Calculated properties

Q: What does r2SCAN+rVV10 give for trigonal Pd2Ag7 (space group P-31m, #162)?
A: The volume is 16.3 Å^3/atom.

Task: estimate the r²SCAN result for orthorhombic TiW2B4 (space group Immm, #71).
Answer: volume 9.6 Å^3/atom

Q: What does PBEsol give for SiO2: α-quartz with 1 C and 3 N added, and 2 O removed, structure 35a03a?
A: The E − E_initial is 2.31 eV.

Q: What does r2SCAN+rVV10 give for monoclinic K2ZnI4 (space group P21/m, #11)?
A: The ΔHf is -1.26 eV per atom.

Q: What does DD-r2SCANH with spin-orbit coupling give for Li2ZnO2 (space group P-4m2)?
A: The calculated electronic band gap is 6.02 eV.

Q: What does HSE06+D3 give for CuAu-ordered CuAlSe2 (space group P-4m2, #115)?
A: The volume is 20.9 Å^3/atom.
Experiment gives CuAlSe2 (I-42d) a volume of 21.54 Å³/atom (diffraction).

Q: What does DD-r2SCANH with spin-orbit coupling give for orthorhombic AlOBr (space group Pmmn, #59)?
A: The difference between the lowest direct and fundamental band gaps (E_dir − Eg) in DD-r2SCANH is 0.24 eV.

Q: What does HSE06+D3 give for hexagonal NaZnAsO4 (space group P63, #173)?
A: The calculated electronic band gap is 5.11 eV.

Q: What does r²SCAN give for Si7P6S2 (space group P2/m)?
A: The ΔHf is -0.25 eV per atom.

Q: What does r²SCAN give for a (0001)-oriented rhombohedral CoBe3Al2 surface (space group R-3m, #166)?
A: The Ead of Cl using r²SCAN is -2.05 eV, the energy of adsorption of OH (r²SCAN meta-GGA) is -2.32 eV and the r²SCAN adsorption energy difference ΔE_Cl − ΔE_OH is 0.27 eV.

Q: What does r2SCAN+D3 give for rhombohedral LaLuBr2F4 (space group R3m, #160)?
A: The net magnetic moment μ is 0.00 μB/atom.

Q: What does PET-MAD corrected by r2SCAN, by classical dynamics give for BaCu4Se3 (space group Cmcm) (element: Cu, temperature: 600, vacancies: 0) (remark: the mean slope of a curved Arrhenius plot)?
A: The Arrhenius barrier E_act for Cu diffusion in the ideal crystal, by MD with a DFT-corrected force field is 0.38 eV.

Q: What does LDA give for tetragonal ReIr2B2 (space group I4/mmm, #139)?
A: The volume is 11.0 Å^3/atom.

Q: What does HSE06 give for Be3Te2Br2 (space group I-42d)?
A: The calculated direct gap Eg^dir is 3.68 eV.

Q: What does r2SCAN solubilities by mass action, with pair-diffusion equations give for Ge with an initial As concentration of 1×10²⁰ cm⁻³ to a depth of 60 nm and a bulk Ga concentration of 1×10¹⁷ cm⁻³ after 0.012 s of diffusion at 830 °C?
A: The active surface dopant concentration Ns is 3.68 10¹⁹ cm⁻³.

Task: estimate the PBE result for tetragonal LaCo2Ge2 (space group I4/mmm, #139).
Answer: net magnetic moment μ 0.00 μB/atom